First-principles data

compound & space group & system & experiment & theory & remark & calculated smallest direct gap [eV] \\
\hline
NaHFCl & R3m & - & - & PW91 & - & 4.837 \\
InAs & - & film, in (110) orientation,, thickness: approx. 13 Å & - & PBE0@PBE & - & 1.474 \\
Sr$_2$OS(11$\bar{2}$0) slab & R$\bar{3}$m & t$_{film}$ = 3.9 Å & - & PBE0@PBE & - & 4.049 \\
ordered GaP$_{0.4}$As$_{0.6}$ & Imm2 & - & GaP0.4As0.6 (alloy, F-43m): band gap 1.91 eV (300 K) & PBEsol+D3 & - & 0.916 \\
YNbO$_4$(001) slab & P2/c & t$_{film}$ = 7.9 Å & bulk YNbO4 (monoclinic fergusonite, C2/c): band gap 4.56 eV (powder, 300 K, diffuse reflectance) & HSE06@PBE & - & 5.711 \\
ScInS$_3$(010) slab & Cm & t$_{film}$ = 7.6 Å & - & HSE & - & 2.530 \\
BiSb$_3$Te$_6$ & Cm & - & BiSb3Te6 (alloy, R-3m): band gap 0.17 eV (FTIR absorption edge) & PBE+D3(BJ) & doubtful: the gap is so narrow that the bands may be crossed or inverted & 0.034 \\
zinc-blende MgSe(110) slab & F$\bar{4}$3m & t$_{film}$ = 6.3 Å & bulk MgSe (zincblende, F-43m): band gap 4.0 eV & HSE06@PBE & - & 3.647 \\